DFT results

Measurements on PdGe (Pnma) find a volume of 15.75 Å³/atom (diffraction). Calculations on MnP-type PdGe in Pnma with DFT (PBEsol) yield a volume of 15.8 Å³/atom.